DFT results

When Ru₃Ni in Pmm2, no. 25 (-0.75% biaxial strain in the (001) plane) is calculated with vdW-DF-cx, the theoretical energy gap is 0.00 eV.
We ran DD-r2SCANH on C₁₆H₄₈Ge₄Tl₂P₂ in P1̄, no. 2 and found that its theoretical energy gap is 5.82 eV.
We ran HSE06+D3(BJ) on HfTiSe₄ in C2/m, no. 12 and found that its theoretical energy gap is 0.47 eV.
As measured, CoGe2 (phase not stated) has a band gap of 0 eV (metallic, no gap). When cobalt digermanide in I4/mmm, no. 139 is calculated with hybrid DFT (HSE06), the theoretical energy gap is 0.00 eV.
We ran PBEsol0 on Mg₄La₄N₄SO₃ in Cm, no. 8 and found that its theoretical energy gap is 2.51 eV.
In the lab, unstrained InGaZnO4 (R-3m) shows a band gap of 3.27 eV (powder, optical gap). When indium gallium zinc oxide in R3m, no. 160 (+1.5% biaxial strain in the (10-10) plane, other dimensions held) is calculated with DFT (PBEsol), the theoretical energy gap is 1.00 eV.
When BeHg₂Se₂Te in P3m1, no. 156 is calculated with hybrid DFT (HSE06), the theoretical energy gap is 0.60 eV.
We ran hybrid DFT (HSE06) on Co₂Pt₄AuCu in P4mm, no. 99 (-1.5% biaxial strain in the (110) plane) and found that its theoretical energy gap is 0.00 eV.
When In2F3 in C2/m is calculated with r2SCAN-L, the theoretical energy gap is 1.20 eV.
We ran WC on Au₂In₂Sb in P3m1, no. 156 (at 1 GPa) and found that its theoretical energy gap is 0.00 eV.
In experiments on GeS2 (phase not stated) at ambient pressure, the band gap is 3.4 eV. When germanium disulphide in P4₂/nmc, no. 137 (at 4 GPa) is calculated with HSE06+D3, the theoretical energy gap is 2.53 eV.
We ran GFN1-xTB (tight binding) on GeSi₃C₃Sn in P3m1, no. 156 (-2% uniaxial strain along [0001]) and found that its theoretical energy gap is 0.00 eV.
We ran DFT (r2SCAN) on TiTaIrNi₅ in Pmm2, no. 25 (-0.5% biaxial strain in the (010) plane) and found that its theoretical energy gap is 0.00 eV.
We ran HSE03 on CaLaRu₄Ge₄ in P4/mmm, no. 123 and found that its theoretical energy gap is 0.00 eV.
When C₄H₄Br₂ in P1̄, no. 2 (on the lattice of C4H4I2) is calculated with DD-RSH-CAM, the theoretical energy gap is 5.84 eV.
When Ru₃AgCu₂ in P3m1, no. 156 is calculated with DFT (LDA), the theoretical energy gap is 0.00 eV.
We ran DD-RSH-CAM on zinc fluorotitanate in P3̄1c, no. 163 and found that its theoretical energy gap is 10.38 eV.
We ran HISS on Y₃Li₄Ge₄ in Immm, no. 71 (on the lattice of Y3Cu4Ge4) and found that its theoretical energy gap is 0.00 eV.
We ran hybrid DFT (HSE06) on VZnCd2Pb3 in C2/m (remark: not the ground state) and found that its theoretical energy gap is 0.00 eV.
We ran hybrid DFT (HSE06) on YW₄Cu₃O₁₂ in Im3̄, no. 204 and found that its theoretical energy gap is 0.00 eV.
When TiNi₃ in Pmmn, no. 59 is calculated with EV93, the theoretical energy gap is 0.00 eV.
When CuTa₂W₅ in Pm, no. 6 is calculated with hybrid DFT (HSE06), the theoretical energy gap is 0.00 eV.
When Be4Zn2Se5Te in P3m1 (+1% biaxial strain in the (0001) plane) is calculated with evGW0@r2SCAN, the theoretical energy gap is 3.45 eV.
When Co₃Zn₄ in R3̄m, no. 166 (on the lattice of Ir3Zn4) is calculated with PBEsol+DMFT, the theoretical energy gap is 0.00 eV.
When CrAsS₂ in C2/m, no. 12 is calculated with HSE12s, the theoretical energy gap is 0.00 eV.
When InGaSe2 in R-3m is calculated with r2SCAN-L, the theoretical energy gap is 0.00 eV.
When Ti2NbTe4 in C2/m (+1.5% biaxial strain in the (001) plane) is calculated with DFT (PBEsol), the theoretical energy gap is 0.00 eV.
When LaFCl₂ in P6₃/mmc, no. 194 is calculated with vdW-DF-C09 (remark: doubtful: it relaxed to a cell whose proportions differ from the given one's by over 8%), the theoretical energy gap is 3.99 eV.
When Mg₄SSe₂Te in C222, no. 21 (P-4m2 order) is calculated with DD-r2SCANH, the theoretical energy gap is 3.55 eV.
We ran BEEF-vdW on Y₃Si₇ in Cmmm, no. 65 and found that its theoretical energy gap is 0.00 eV.
We ran hybrid DFT (HSE06) on Sn3Si3N8 in C2 (+1.5% uniaxial strain along [001], other dimensions held) and found that its theoretical energy gap is 2.71 eV.
We ran HISS on NbPt₂ in Immm, no. 71 and found that its theoretical energy gap is 0.00 eV.